{"formula": "KAuSe2", "sg": "No. 127", "xc": "GGA-PBE", "volume [Å³ per atom]": 29.2, "observed": "volume 27.16 Å³/atom (diffraction)"}
{"formula": "RaBaTh2O6", "sg": "Pmn21", "xc": "HSE06 hybrid DFT", "volume [Å³ per atom]": 18.5}